Calculated properties

Q: What does r2SCAN give for Co2NiSi3P6 (C2) (-1.2% (010) biaxial strain)?
A: The lowest optical phonon at the zone centre (negative if imaginary) is 71.04 cm⁻¹.

Q: What does rVV10 give for SeF4 (selenium tetrafluoride) (P21) (remark: doubtful)?
A: The volume is 15.8 Å³/atom.

Q: What does HISS give for AlB4N4P (R3m) (+3.6% shear deformation between [11-20] and [1-100]) (remark: doubtful)?
A: The computed smallest direct gap is 2.690 eV.

Task: estimate the HSE06 result for Ni4Au (C2/m) (in the unit cell of Pt4Au) (remark: doubtful: the run may have ended in a false, metastable or unconverged electronic or spin state; without LO-TO splitting).
Answer: highest zone-center phonon frequency 171 cm-1

Task: estimate the PBEsol result for Ag2Al (P21/m).
Answer: density of states within about 0.2 eV of the Fermi level 0.258 states/eV per atom

Q: What does AM05 give for MoRuRhSi (I4/mmm)?
A: The volume is 13.2 Å³/atom.

Task: estimate the PET-MAD-S 1.6 (machine-learned potential) result for WC-type tantalum nitride (-0.75% (10-10) biaxial strain).
Answer: energy relative to the unstrained cell 2.301 meV/atom and mean in-plane stress, positive in tension -4.841 GPa

Q: What does HSE06 give for Li2ReBr2Cl4 (P-1) (remark: not the ground state)?
A: The computed band gap is 2.57 eV.

Q: What does HSE06 give for In2Al4P3As3 (P3m1)?
A: The computed band gap is 2.11 eV.

Q: What does r2SCAN give for CuAu-ordered silver indium sulfide?
A: The volume is 24.6 Å³/atom.
Experimentally, AgInS2 (R-3m) has a volume of 19.76 Å³/atom (diffraction).

Q: What does optB86b-vdW give for SnGe2SeTeS (Cm) (remark: doubtful: it includes the strain energy of another functional's geometry)?
A: The formation energy is -0.30 eV/atom.

Task: estimate the LDA result for WMn2Pt (P4/mmm) (-0.8% uniaxial strain along [110]).
Answer: volume 12.6 Å³/atom

Task: estimate the r2SCAN+SOC result for BaIr (R-3m) (pressurized to 8 GPa) (remark: doubtful).
Answer: net magnetic moment 0.00 μB/atom

Q: What does PBEsol give for MgAuPtAl (F-43m)?
A: The lowest optical phonon at the zone centre (negative if imaginary) is 77.82 cm⁻¹, the electron-phonon coupling constant λ is 0.615 and the electrons' mean free path at 300 K is 12.19 nm.

Q: What does BEEF-vdW give for NiSn (P213) (remark: without LO-TO splitting)?
A: The highest zone-center phonon frequency is 178 cm-1.

Task: estimate the SCAN+rVV10 result for PbSi5 (Imm2).
Answer: formation energy 0.17 eV/atom